| Compound | Symmetry | System | Functional | Theoretical energy gap [eV] | experiment |
|---|---|---|---|---|---|
| 1T-hafnium diselenide | P-3m1, No. 164 | - | PBE0 | 1.6 | band gap = 1.13 eV (1T octahedral layered) |
| ordered W0.5Mo0.5S1.5Se0.5 | Cm, No. 8 | - | HSE06@PBE | 1.3 | - |
| Fe2Co3Au3 | P-4m2, No. 115 | lattice parameters set to Fe2Co3Cu3 values | PBE | 0.0 | - |
| ordered In0.5Ga0.5P0.5Sb0.25As0.25 | Pm, No. 6 | 62% unlike-species pairs, Pm ordering | r2SCAN+D3(BJ) | 0.3 | - |
| ZrS2 | P42/nmc | - | PBE | 0.8 | ZrS2 (P-3m1): band gap = 1.7 eV |
| TiMoN2 | P-6, No. 174 | (0001) plane strained biaxially by +0.8% | r²SCAN | 0.0 | - |
| 4H-SnS2 | P63mc | - | LDA | 0.9 | band gap = 2.22 eV (4-layer polytype, optical absorption) |
| LiCuO2 | P3m1 | +5.4% shear strain between [11-20] and [0001] | PBEsol | 0.0 | - |